Computed values

ordered Mg2Ge0.5Si0.5O4 (space group No. 156) | MACE-MPA-0 (machine-learned potential) | stiffness matrix element C44: 65.25 GPa | isotropic Poisson ratio (VRH): 0.273 | polycrystalline longitudinal elastic wave velocity v_l: 7.264 km/s | transverse sound velocity v_t of the polycrystalline aggregate: 4.056 km/s | Debye temperature from elastic constants: 602.4 K
Mn2ZnTe3 (space group No. 164), -0.5% [0001] uniaxial strain | r2SCAN | mean density of states in a window of roughly ±0.2 eV centred on E_F: 0.440 states/eV per atom | DOS spin polarization near E_F: 12.03 % | largest local magnetic moment (spin contribution): 4.181 μ_B
V3Sb2Se3 (space group No. 189) | AM05 | mean density of states in a window of roughly ±0.2 eV centred on E_F: 0.831 states/eV per atom | DOS spin polarization near E_F: 49.01 % | largest local magnetic moment (spin contribution): 1.069 μ_B
KYHf2Te6 (space group Amm2) | PBEsol | ΔE_f: -0.72 eV atom⁻¹
SnSi3C4 (space group P-43m), -2.4% uniaxial strain along [111] | LDA | static dielectric constant κ: 11.4
β-tridymite SiO2 (space group P63/mmc) | PBE | m_e*: 0.59 m_0; vs expt.: SiO2 (amorphous): electron mass 0.5 m_e (film, tunnelling effective mass, thermally grown thin oxide, Fowler-Nordheim tunnelling)
PtAgNiAl (space group No. 47) | EAM (force field) (remark: doubtful: it relaxed to a cell whose proportions differ from the given one's by over 8%) | VRH shear modulus G: 51.93 GPa | E_VRH: 140.1 GPa | isotropic Poisson ratio (VRH): 0.348 | polycrystalline longitudinal elastic wave velocity v_l: 4.483 km/s | transverse sound velocity v_t of the polycrystalline aggregate: 2.162 km/s | Debye temperature from elastic constants: 296.5 K
WTiSe3Te, sheet, +1.5% biaxial strain in its plane | PBE | mean density of states in a window of roughly ±0.2 eV centred on E_F: 0.574 states/eV per atom | strain-induced change in total energy: 4.962 meV atom⁻¹ | mean normal membrane stress (tension positive): 1.550 N/m
ordered Sn0.25Si0.75 (space group No. 160) | GFN1-xTB (tight binding) (remark: without LO-TO splitting) | highest phonon wavenumber at q = 0 (without LO–TO splitting): 458 cm⁻¹
RuCoIr (space group I4mm) | r2SCAN | mean density of states in a window of roughly ±0.2 eV centred on E_F: 1.000 states/eV per atom | average band velocity magnitude at E_F: 4.444 10⁵ m/s | DOS spin polarization near E_F: -12.42 % | largest local magnetic moment (spin contribution): 1.643 μ_B
zinc oxide (ZnO) | PW91 | stiffness matrix element C33: 206.2 GPa | stiffness matrix element C44: 37.42 GPa; vs expt.: C33 209.5 GPa (wurtzite, 298 K), C44 42.47 GPa
MgZnTe2 (space group P3m1), +1.6% biaxial strain in the (0001) plane | PBEsol | strain component in the direction normal to (0001): -1.103 %
Ba3In2O6 (space group No. 139), (100)-plane biaxial strain: -0.8% | CHGNet 0.3.0+D3(BJ) (machine-learned potential) | volume: 17.6 Å3/atom; vs expt.: unstrained Ba3In2O6 (I4/mmm): volume 17.33 Å³/atom (diffraction)
ordered In0.75Ga0.25P (space group No. 156), +1% [1-100] uniaxial strain | r2SCAN | strain-induced change in total energy: 0.772 meV atom⁻¹ | uniaxial stress (tension positive): 1.024 GPa
BC2N (space group No. 17), (010)-plane biaxial strain: -0.8% | r2SCAN (remark: doubtful: it includes the strain energy of another functional's geometry) | strain-induced change in total energy: 3.469 meV atom⁻¹
CsAuSe (space group No. 63), +2.25% biaxial strain in (001), no Poisson relaxation | PBEsol | mean nearest-neighbour (NN) spacing: 2.822 Å | shortest bond length from Se to its first coordination sphere: 2.424 Å | longest Se–neighbour distance in the first coordination sphere: 2.424 Å
GeSb2Se4 (space group No. 119) | PBEsol | volume: 25.4 Å3/atom
Sr2HgH6 (space group No. 139) | LDA | mean density of states in a window of roughly ±0.2 eV centred on E_F: 0.051 states/eV per atom
bütschliite K2CaC2O6 | SCAN | m_e*: 0.78 m_0
InCu7O4 (space group No. 10), at a pressure of 8 GPa | HSE06+D3(BJ) | calculated bandgap energy: 0.00 eV
SnOS (space group P213) | optB88-vdW (remark: doubtful) | polycrystalline longitudinal elastic wave velocity v_l: 4.318 km/s | transverse sound velocity v_t of the polycrystalline aggregate: 1.368 km/s | Debye temperature from elastic constants: 181.0 K
SnP3 (space group R-3m), at 8 GPa | r2SCAN | volume: 18.5 Å3/atom; vs expt.: SnP3 (R-3m) at ambient pressure: volume 20.65 Å³/atom (diffraction)
yttrium sulfide (Y2S3), isolated sheet, with the lattice vectors of Y2Se3 | HSE06@PBE | EA: 3.88 eV
lead bromide (PbBr2) (space group No. 136), (001)-plane biaxial strain: -0.5% | MACE-MPA-0+D3(BJ) (machine-learned potential) | volume: 38.1 Å3/atom; vs expt.: unstrained PbBr2 (Pnma): volume 30.34 Å³/atom (diffraction)
Li2IrFeO4 (space group No. 166) | MACE-MPA-0 (machine-learned potential) | lowest optical-branch frequency at the BZ center (negative for an imaginary mode): -34.19 cm⁻¹
Ca2SrZr3O9 (space group No. 123) | PBE | ΔE_f: -3.16 eV atom⁻¹
LiCuTi4S8 (space group No. 216), +1% [111] uniaxial strain | GFN1-xTB (tight binding) | volume: 17.4 Å3/atom
ordered Ba0.5Sr0.5MoO3 (space group No. 123) | PBE | calculated bandgap energy: 0.00 eV
ordered Sn0.5Si0.5O2 (space group No. 150) | PBEsol (remark: doubtful) | unit-cell parameter a: 5.314 Å
Mg2ZnO3 (space group No. 139), under +1.5% shear between [001] and [110] | PBEsol | mean nearest-neighbour (NN) spacing: 2.105 Å | shortest bond length from Zn to its first coordination sphere: 2.119 Å | longest Zn–neighbour distance in the first coordination sphere: 2.132 Å
LiLaVO4 (space group No. 129), antiferromagnetic order between adjacent (100) planes | PBEsol+U | volume: 11.6 Å3/atom
CsCl-type LiAg | PET-OMat-S (machine-learned potential) (remark: without LO-TO splitting) | highest phonon wavenumber at q = 0 (without LO–TO splitting): 307 cm⁻¹